We ran PBE force theorem on Co2NiPt intermetallic (#123) (transition: Curie) and found that its force-theorem Weiss temperature is 1300 K, its magnon bandwidth from the magnetic force theorem is 504 meV and its spin-wave stiffness constant (magnetic force theorem) is 779 meV Å².
We ran r2SCAN on the potassium platinum hydride K2PtH4 (#139) and found that its V/N is 18.2 Å³ per atom.
When the barium lead uranium oxide Ba2PbUO6 (#225) is calculated with r2SCAN, the net magnetization is 0.00 μB/atom.
We ran PBEsol+U+V (U and V by linear response) on the sodium zirconium vanadium fluoride NaZr2VF11 (#12) (element: V) and found that its largest magnetic moment on any atom calculated with PBEsol+U+V is 2.26 μ_B.
When SiAs2S5 (#5) is calculated with r2SCAN, the formation energy from the elements is -0.36 eV atom⁻¹.
When the lanthanum bismuth thorium oxide La2Bi2Th3O12 (#139) is calculated with r2SCAN+rVV10, the calculated density is 8.78 g/cc and the atomisation energy per atom is 6.86 eV atom⁻¹.
When post-perovskite Fe2O3 (#63) is calculated with r2SCAN+U, the V/N is 9.6 Å³ per atom. Experiment gives Fe2O3 (R-3c) a volume of 10.06 Å³/atom (diffraction).
We ran LDA on BaF2 (P4/nmm) (compare: structure) and found that its LDA equilibrium volume is 16.73 Å³ per atom and its E_f (LDA) is -4.070 eV atom⁻¹. Measurements on BaF2 (Fm-3m) find a volume of 19.86 Å³/atom (diffraction). Measurements on BaF2 (α) find a formation enthalpy of -1208.8 kJ/mol (single crystal, 298.15 K, solution calorimetry).
When the iron rhodium antimonide FeRhSb (#216) is calculated with PBE, the calculated bandgap is 0.00 eV.
When K3Cu2V3F22 (P-1) is calculated with r2SCAN+U+rVV10, the largest local moment is 0.73 μ_B, the saturation magnetisation μ_0M_s is 0.00 T and the energy change from FM to the most stable non-FM ordering is -106 meV per magnetic atom.
We ran PBE on α-quartz GeO2 (P3121) and found that its bulk modulus B0 is 38 GPa. In the lab, it shows a bulk modulus of 39.1 GPa (quartz structure, isothermal, neutron diffraction compression).
We ran r2SCAN+D4 on SbBr4Cl (#2) and found that its V/N is 35.0 Å³ per atom.
When ordered Hf0.5Ti1.5B2C (#194) (no spin) is calculated with r2SCAN, the calculated bandgap is 0.00 eV.
When the lanthanum iron phosphide LaFe2P2 (#139) (no spin) is calculated with r2SCAN, the formation energy from the elements is -0.87 eV atom⁻¹.
When the barium strontium osmium oxide Ba2Sr2Os2O9 (#150) is calculated with r2SCAN, the largest local moment is 1.16 μ_B and the saturation magnetisation μ_0M_s is 0.00 T.
We ran r2SCAN on the manganese bismuth nitride Mn3BiN (#115) and found that its largest local moment is 3.88 μ_B, its saturation magnetisation μ_0M_s is 0.00 T, its magnitude of the spin polarization at the Fermi level is 0.0 % and its energy change from FM to the most stable non-FM ordering is -310 meV per magnetic atom.
When the lithium gold chloride LiAuCl2 (#194) is calculated with r2SCAN+D4, the calculated density is 5.45 g/cc and the E_compound − E_competing phases is 24 meV/atom.
We ran HSE06 on SiTeS (#148) and found that its calculated minimum vertical gap between the valence and conduction bands is 2.96 eV.
We ran r2SCAN on the thallium niobium selenide Tl2Nb3Se6 (#155) and found that its net magnetization is 0.00 μB/atom.
We ran PBE on Zr2Ir2Sn intermetallic (#127) and found that its net magnetization is 0.00 μB/atom.
We ran r2SCAN on the potassium lithium molybdenum oxide KLiMoO4 (#173) and found that its calculated bandgap is 4.91 eV.
We ran r2SCAN+U on the cadmium nickel oxide CdNi2O5 (#2) and found that its calculated density is 5.97 g/cc and its E_compound − E_competing phases is 52 meV/atom.
When Gd4Pt5 intermetallic (#189) is calculated with PBE, the formation energy from the elements is -1.08 eV atom⁻¹.
We ran r2SCAN on Sr4ZnBeIr2O12 (#2) and found that its calculated minimum vertical gap between the valence and conduction bands is 0.57 eV.
When the rubidium calcium chloride RbCaCl3 (#123) is calculated with r2SCAN+rVV10, the net magnetization is 0.00 μB/atom.
When LaNiBe3 intermetallic (#107) is calculated with PBE, the V/N is 14.5 Å³ per atom.
When the titanium cadmium boride TiCdB (#194) is calculated with r2SCAN, the V/N is 14.1 Å³ per atom.
When the cesium chromium tin chloride Cs2CrSnCl6 (#225) is calculated with PBE, the net magnetization is 0.40 μB/atom.
When the sodium silver arsenide Na2AgAs (#63) is calculated with r2SCAN, the V/N is 22.7 Å³ per atom. Experiment gives Na2AgAs (C2221) a volume of 22.60 Å³/atom (diffraction).
We ran r2SCAN+U on the calcium nickel manganese oxide CaNiMnO5 (#2) (element: Li) and found that its avg. E_bind of interstitial Li is 3.43 eV atom⁻¹, its average lithium insertion voltage is 3.43 V, its volume increase of the Li-filled structure relative to the unfilled host is 3.6 %, its inserted Li per f.u. is 0.5 and its decomposition energy after filling with lithium (negative if stable) is 24 meV/atom.
We ran r2SCAN+rVV10 on LaBi2Te2F2 (#166) and found that its V/N is 27.0 Å³ per atom.
When the lithium copper zirconium sulfide LiCu3ZrS4 (#215) is calculated with HSE06, the formation energy from the elements is -0.98 eV atom⁻¹.